Computed values

HSE06 hybrid DFT predicts that Ni5O4S in P63/mmc, No. 194 has a calculated minimum direct energy gap of 3.27 eV.
HSE06 hybrid DFT gives CaZr2O2N2 in Pnma a calculated minimum direct energy gap of 3.87 eV.
HSE06 hybrid DFT predicts that CoTa9O24 in P1 has a calculated minimum direct energy gap of 3.72 eV.
HSE06 hybrid DFT predicts that PrK2SbS4 in Cm, No. 8 (remark: 4f levels left out) has a calculated minimum direct energy gap of 2.23 eV and a calculated band gap with SOC of 1.38 eV.
HSE06 hybrid DFT predicts that Al2SiB2 in Pnma, No. 62 has a calculated minimum direct energy gap of 0.42 eV.
r2SCAN meta-GGA predicts that Tl6Ge2O7 in P-3 has a calculated minimum direct energy gap of 1.88 eV.
HSE06 hybrid DFT gives AlGaAuCuTe4 in I-4, No. 82 a calculated minimum direct energy gap of 1.18 eV.
As measured, Be2SiO4 (R-3) has a band gap of 8.5 eV (single crystal, 300 K, estimate from VUV reflection and luminescence excitation spectra). HSE06 hybrid DFT gives Be2SiO4 in P-42m a calculated minimum direct energy gap of 8.21 eV.
HSE06 hybrid DFT predicts that delafossite AgScO2 in R-3m has a calculated minimum direct energy gap of 4.16 eV, a volumetric mass density of 5.54 g/cm3 and an energy above the convex hull of competing phases of -28 meV per atom.
In experiments on GeO2 (P42/mnm), the band gap is 4.6 eV (rutile). HSE06 hybrid DFT gives rutile GeO2 in P42/mnm a calculated minimum direct energy gap of 3.74 eV.
HSE06 hybrid DFT gives Rb6In3As5 in Cmce a calculated minimum direct energy gap of 1.11 eV.
HSE06 hybrid DFT gives W6ZnO12 in R-3, No. 148 a calculated minimum direct energy gap of 2.09 eV.